compound, space group, system, theory, remark, result, measured
(11-20)-oriented rhombohedral Si3Sn surface, R3m, "6.1 Å film, hydrogen-capped", rVV10, -, ionization energy 4.99 eV, -
(0001)-oriented quartz-type germanium(IV) oxide surface, -, 5.8 Å film, HSE06@PBE, -, calculated electronic band gap 3.57 eV, "bulk GeO2 (hexagonal, quartz type, P3121): band gap = 6.6 eV"
Sb2Te3, Pnma, "sheet, 3 layers", LDA, -, ionization energy 4.51 eV, -
MnP-type platinum monogermanide, -, -, PBEsol, -, average volume per atom 16.2 Å^3/atom, volume = 16.14 Å³/atom (diffraction)
Ag2Nb2N3F3, C2, -, r2SCAN, -, effective mass of electrons 1.63 mₑ, -
2H-SnS2, P-3m1, "sheet, 1 layer", r2SCAN, -, electron affinity 5.14 eV, "SnS2 (P-3m1): electron affinity = 4.16 eV (single crystal, 300 K, slight surface contamination, possible band bending, XPS and IPES)"
orthorhombic Hf2N3Nb, Immm, -, PBEsol, -, density of electronic states g(E) within roughly 0.2 eV on either side of the Fermi level 0.313 states/eV per atom, -
BrH4N phase IV, -, -, TPSS, doubtful: it includes the strain energy of another functional's geometry, heat of formation -0.48 eV/atom, "BrH4N (solid, Pm-3m): formation enthalpy = -270.8 kJ/mol (298 K)"